Simulation summary

Q: What does r2SCAN give for ZrMnPt2 [Pmmm] (remark: not the ground state)?
A: The magnetization M is 0.00 Bohr magnetons per atom.

Task: estimate the WC result for CrPt4 [I4/m] (remark: not the ground state).
Answer: magnetization M 0.43 Bohr magnetons per atom

Task: estimate the LDA result for ordered Hf0.25Zr0.75CoPtIn [P-43m, no. 215] (parallel (FM) spin order).
Answer: magnetization M 0.25 Bohr magnetons per atom

Q: What does PBEsol give for Fe8Al2Si [C2/m, no. 12] (spin-polarized, FM)?
A: The magnetization M is 0.98 Bohr magnetons per atom.

Q: What does mBEEF give for Ruddlesden–Popper Sr4Cr3O10 (remark: not the ground state)?
A: The magnetization M is 0.35 Bohr magnetons per atom.

Q: What does HSE06 give for MnCo2In [Fm-3m, no. 225] (at the lattice parameters of MnCo2Al)?
A: The magnetization M is 1.86 Bohr magnetons per atom.

Q: What does OFR2 give for ErZrCo2 [Fm-3m, no. 225]?
A: The magnetization M is 1.03 Bohr magnetons per atom.

Q: What does r²SCAN+rVV10 give for TaMnSe5 [P21/m, no. 11] (spin-polarized, FM)?
A: The magnetization M is 0.55 Bohr magnetons per atom.

Q: What does PBEsol give for Sr3Fe2SnO9 [P-3m1, no. 164]?
A: The magnetization M is 0.49 Bohr magnetons per atom.

Q: What does PBE+U give for In2NiFeF7 [Imm2, no. 44]?
A: The magnetization M is 0.27 Bohr magnetons per atom.

Q: What does LDA give for FePtB2 [Amm2, no. 38]?
A: The magnetization M is 0.21 Bohr magnetons per atom.

Task: estimate the PBEsol result for Co21Ga2B6 [Fm-3m, no. 225] (at 8 GPa).
Answer: magnetization M 0.64 Bohr magnetons per atom

Q: What does HSE06 give for Fe4Co6Pd5Pt [P-1, no. 2]?
A: The magnetization M is 1.65 Bohr magnetons per atom.

Task: estimate the BEEF-vdW result for MnCo3Ga2 [P-3m1, no. 164] (uniaxial [1-100] strain of +2.4%).
Answer: magnetization M 0.77 Bohr magnetons per atom

Q: What does WC give for LaMnIn5 [P4/mmm, no. 123] (+1% biaxial strain in (100), no Poisson relaxation)?
A: The magnetization M is 0.40 Bohr magnetons per atom.

Task: estimate the PBEsol result for Fe7Pd [I4/mmm] (on the lattice of Fe7Ni).
Answer: magnetization M 2.10 Bohr magnetons per atom

Q: What does HSE06 give for PbFeC2O6 [R-3m]?
A: The magnetization M is 0.40 Bohr magnetons per atom.

Task: estimate the r2SCAN result for Mn6ZnSnN2 [P4/mmm] (+3% uniaxial strain along [100]).
Answer: magnetization M 2.08 Bohr magnetons per atom

Task: estimate the HSE06 result for Co2B [I4/mcm, no. 140].
Answer: magnetization M 1.00 Bohr magnetons per atom
In experiments on it, the net moment is 0.54 μB/atom (at a low temperature, by magnetometry, on a single crystal).

Task: estimate the r²SCAN+rVV10 result for Fe2Ga2O5 [P-3m1, no. 164].
Answer: magnetization M 0.91 Bohr magnetons per atom

Q: What does HSE06 give for Na6CuS4 [P63mc, no. 186]?
A: The magnetization M is 0.09 Bohr magnetons per atom.

Task: estimate the r²SCAN+rVV10 result for Fe2AsI [R3m, no. 160] (at 3 GPa).
Answer: magnetization M 1.26 Bohr magnetons per atom

Task: estimate the PBEsol result for TiCo3 [Fm-3m, no. 225].
Answer: magnetization M 0.74 Bohr magnetons per atom

Q: What does LDA give for SrVF6 [Fm-3m, no. 225]?
A: The magnetization M is 0.12 Bohr magnetons per atom.